rev-vdW-DF2 run on GeSiC2 in P-6m2 finished: volume per atom = 15 A^3/atom
MACE-MPA-0+D3(BJ) (machine-learned potential) run on rhombohedral ordered NaCl0.5Br0.5 in R-3m, #166, +2% biaxial strain in the (10-10) plane finished: volume per atom = 24 A^3/atom
PET-OMAD-S (machine-learned potential) run on cubic ordered ZnTe0.75S0.25 in P-43m, #215, -0.8% biaxial strain in the (001) plane finished: volume per atom = 25 A^3/atom
DFT-r2SCAN run on rhombohedral scandium orthoaluminate in R3c, #161, +2% uniaxial strain along [1-100] finished: volume per atom = 10 A^3/atom; vs measured: unstrained ScAlO3 (Pnma): volume 9.30 Å³/atom (283 K, diffraction)
PET-OMat-S (machine-learned potential) run on rhombohedral In4NPAs2 in R3m, #160 finished: volume per atom = 25 A^3/atom
DFT-PBE run on Ti2PtPdSi4 in Pm finished: volume per atom = 16 A^3/atom
DFT-PBEsol run on tetragonal KScTi2O6 in I-42m, #121 finished: volume per atom = 11 A^3/atom
PET-OMat-S (machine-learned potential) run on Co3Cu in P-3m1, +1.5% biaxial strain in the (11-20) plane finished: volume per atom = 11 A^3/atom
SevenNet-0 (machine-learned potential) run on orthorhombic Ag5CuIn2 in Pmm2, #25 finished: volume per atom = 18 A^3/atom
PBE+U run on triclinic Ba2Mn2VF12 in P-1, #2 finished: volume per atom = 15 A^3/atom
DFT-PBEsol run on monoclinic In2GaAlN4 in Pm, #6 finished: volume per atom = 13 A^3/atom
PBE+D3(BJ) run on trigonal elemental selenium in P3221, #154, -1.5% uniaxial strain along [1-100] finished: volume per atom = 24 A^3/atom; vs measured: unstrained Se (P3221): volume 27.10 Å³/atom (diffraction)
Stillinger-Weber (force field) run on orthorhombic HgZnSTe in Pmm2, #25 finished: volume per atom = 26 A^3/atom
DFT-r2SCAN run on HfW2Ge3Si3 in I4mm finished: volume per atom = 15 A^3/atom
DFT-PBEsol run on tetragonal Na3Cl2F in I4/mmm, #139 finished: volume per atom = 19 A^3/atom
optB88-vdW run on BiTaBr8 in P2/m finished: volume per atom = 32 A^3/atom
PBE+D3(BJ) run on trigonal ordered SnS1.5Se0.5 in P3m1, #156 finished: volume per atom = 23 A^3/atom
DFT-PBEsol run on cubic ordered Mg0.75Cd0.25O in Pm-3m, #221, -1% biaxial strain in the (110) plane finished: volume per atom = 10 A^3/atom
AM05 run on rhombohedral ordered KCl0.5Br0.5 in R-3m, #166, +0.5% biaxial strain in the (0001) plane finished: volume per atom = 35 A^3/atom
DFT-r2SCAN run on trigonal SnPb2SeTe2 in P-3m1, #164 finished: volume per atom = 32 A^3/atom
SevenNet-l3i5 (machine-learned potential) run on rhombohedral SrAl2ZrO6 in R32, #155 finished: volume per atom = 10 A^3/atom
MACE-MPA-0 (machine-learned potential) run on WC-type CrC in P-6m2 finished: volume per atom = 8 A^3/atom
DFT-PBEsol run on hexagonal NbSiC2 in P63mc, #186 finished: volume per atom = 12 A^3/atom
SevenNet-l3i5+D3(BJ) (machine-learned potential) run on orthorhombic Na3TiF8 in Cmcm, #63 finished: volume per atom = 14 A^3/atom
PET-OMat-S (machine-learned potential) run on monoclinic ordered InP0.75As0.25 in Cm, #8 finished: volume per atom = 27 A^3/atom
PBE+D3(BJ) run on orthorhombic WMoS3Te in Imm2, #44 finished: volume per atom = 19 A^3/atom
DFT-r2SCAN run on face-centered tetragonal indium metal (remark: doubtful: it relaxed to a cell whose proportions differ from the given one's by over 8%) finished: volume per atom = 27 A^3/atom; vs measured: volume 26.02 Å³/atom (diffraction)
rev-vdW-DF2 run on monoclinic ordered MoSe1.25S0.75 in Cm, #8, +0.5% uniaxial strain along [010] finished: volume per atom = 20 A^3/atom
DFT-PBEsol run on rhombohedral magnesium germanium nitride in R3m, #160, +1.5% biaxial strain in the (0001) plane finished: volume per atom = 12 A^3/atom
SevenNet-l3i5 (machine-learned potential) run on Ba3ZrSn2O9 in P4/mmm finished: volume per atom = 15 A^3/atom
MACE-MPA-0 (machine-learned potential) run on cubic AgTe3 in Im-3m, #229 finished: volume per atom = 29 A^3/atom; vs measured: AgTe3 (R3m): volume 28.44 Å³/atom (diffraction)
DFT-r2SCAN run on Mg3Hf2O7 in Cmc21, +1.5% biaxial strain in the (001) plane finished: volume per atom = 11 A^3/atom